Calculated properties

Within optB86b-vdW, CrGe2LiO6 pyroxene is found to have an elastic constant C33 of 168 GPa, an elastic constant C44 of 56.7 GPa and an elastic constant C66 of 64.0 GPa. As measured, GaAsO4 (P3121) has a C11 of 59.32 GPa (single crystal, Brillouin spectroscopy) and a C12 of 21.1 GPa (single crystal, Brillouin spectroscopy). Within HSE, alpha-quartz-type GaAsO4 (space group P3121) is found to have an isotropic shear modulus of 24.2 GPa, an isotropic Young's modulus of 58.8 GPa, an isotropic Poisson's ratio of 0.217, an elastic constant C11 of 54.7 GPa, an elastic constant C12 of 18.3 GPa and an elastic constant C13 of 21.7 GPa. In experiments on Bi2CdS4 (C2/m), a = 13.12, b = 3.986, c = 14.623 Å (single crystal, 296.2 K, single-crystal X-ray diffraction, on the paper's own axes). Within AM05, Bi2CdS4 (space group C2/m, No. 12) is found to have a lattice constant a of 13.074 Å, a lattice constant b of 3.969 Å, a lattice constant c of 14.673 Å and a cell angle β of 116.00 degrees. In experiments on CuNd2O4 (I4/mmm), the volume is 13.45 Å³/atom (20 K, diffraction). Within revPBE+D3, T′-CuNd2O4 is found to have a volume of 13.7 Å³ per atom. Within BLYP, Al2SiO4(OH)2 (space group Pnma) is found to have a lattice constant a of 9.099 Å, a lattice constant b of 8.721 Å and a lattice constant c of 4.753 Å. Experimentally, RuSe2 (Pa-3) has a volume of 17.42 Å³/atom (diffraction). pyrite-type RuSe2 was studied in r2SCANh, where its volume equals 17.6 Å³ per atom. As measured, CoB (Pnma) has a volume of 7.86 Å³/atom (diffraction). Within GGA-PBE, CoB (space group Pnma) is found to have a volume of 7.8 Å³ per atom. Within AM05, inverse Heusler CoFe2Si is found to have a volume of 10.5 Å³ per atom.